V2MoRu (space group Fm-3m), at 6 GPa; DFT-r2SCAN; volume: 13.5 Å³ per atom
A15 V$_{3}$Pt, uniaxial strain ε = +1% along [001]; DFT-PBE; volume: 14.0 Å³ per atom [measured: unstrained V3Pt (Pm-3n): volume = 13.89 Å³/atom (diffraction)]
orthorhombic Sr$_{2}$AuMnGe$_{2}$ (space group Pnma, no. 62); DFT-PBE; volume: 23.5 Å³ per atom
tetragonal YPd$_{2}$Si$_{2}$ (space group I4/mmm, no. 139); MACE-MPA-0 (machine-learned potential); volume: 17.2 Å³ per atom
NiIrCl6 (space group C2), -1.5% uniaxial strain along [100]; PBE+D3(BJ); volume: 21.4 Å³ per atom
orthorhombic Cs$_{2}$LiVO$_{4}$ (space group Cmc2$_{1}$, no. 36), (001) in-plane biaxial strain of +2%; SevenNet-l3i5 (machine-learned potential); volume: 20.6 Å³ per atom [measured: unstrained Cs2LiVO4 (Cmc21): volume = 19.02 Å³/atom (diffraction)]
GaBSb2 (space group R3m), at 3 GPa; DFT-PBEsol; volume: 22.1 Å³ per atom
rhombohedral PbCdSSe (space group R3m, no. 160), at a pressure of 1 GPa; DFT-PBEsol; volume: 23.5 Å³ per atom
LiPt2In3 (space group R3m); DFT-PBE; volume: 21.8 Å³ per atom
trigonal In$_{2}$BSb$_{3}$ (space group P-3m1, no. 164); MACE-MPA-0 (machine-learned potential); volume: 25.3 Å³ per atom
orthorhombic SnSi$_{3}$C$_{2}$Ge$_{2}$ (space group Pmm2, no. 25), uniaxial strain ε = +1.5% along [010]; PET-OMAD-S (machine-learned potential) (remark: doubtful: it relaxed to a cell whose proportions differ from the given one's by over 8%); volume: 16.5 Å³ per atom
rhombohedral ordered InP$_{0.5}$Sb$_{0.5}$ (space group R3m, no. 160); DFT-PBEsol; volume: 29.7 Å³ per atom
orthorhombic Sr$_{2}$HfTiO$_{6}$ (space group Amm2, no. 38), (001) in-plane biaxial strain of -0.75%; DFT-r2SCAN; volume: 12.9 Å³ per atom
monoclinic ordered Ge$_{1.5}$Si$_{1.5}$N$_{4}$ (space group C2, no. 5), (010) in-plane biaxial strain of +2.4%; PET-OMat-S (machine-learned potential); volume: 10.9 Å³ per atom
Zr2CN (space group Imma); DFT-PBEsol; volume: 12.3 Å³ per atom
ZnAl (space group Cm), -0.5% biaxial strain in the (001) plane; MACE-MPA-0 (machine-learned potential); volume: 16.0 Å³ per atom
tetragonal CaMgNH (space group I4$_{1}$md, no. 109), (100) in-plane biaxial strain of +1.5%; DFT (LDA); volume: 13.3 Å³ per atom
tetragonal PtPb$_{4}$ (space group P4/nbm, no. 125), (100) in-plane biaxial strain of -0.75%; SevenNet-0 (machine-learned potential); volume: 28.5 Å³ per atom [measured: unstrained PtPb4 (P4/nbm): volume = 26.55 Å³/atom (diffraction)]
hexagonal MoRe$_{6}$Co (space group P-6m2, no. 187); vdW-DF-cx; volume: 14.2 Å³ per atom
tetragonal CuSnO$_{2}$ (space group P4mm, no. 99), (001) in-plane biaxial strain of -2.4%; rev-vdW-DF2; volume: 15.9 Å³ per atom
hexagonal ZrN (space group P6$_{3}$/mmc, no. 194), (0001) in-plane biaxial strain of -1.6%; PET-OMAD-S (machine-learned potential); volume: 11.5 Å³ per atom [measured: unstrained ZrN (Fm-3m): volume = 11.99 Å³/atom (diffraction)]
cubic Fe$_{15}$Co (space group Pm-3m, no. 221), uniaxial strain ε = -1% along [001]; MEAM (force field); volume: 11.7 Å³ per atom
hexagonal Pd$_{2}$Ge (space group P6$_{3}$/mmc, no. 194); DFT-PBE; volume: 15.3 Å³ per atom
trigonal BiSb$_{5}$Te$_{6}$ (space group P3m1, no. 156), uniaxial strain ε = -0.5% along [11-20]; PET-OMAD-S+D3(BJ) (machine-learned potential); volume: 29.7 Å³ per atom